K2Se3 (Cmc21), -2% biaxial strain in the (010) plane; LDA; volume: 27 Å³/atom; vs measured: unstrained K2Se3 (Cmc21): volume 30.89 Å³/atom (diffraction)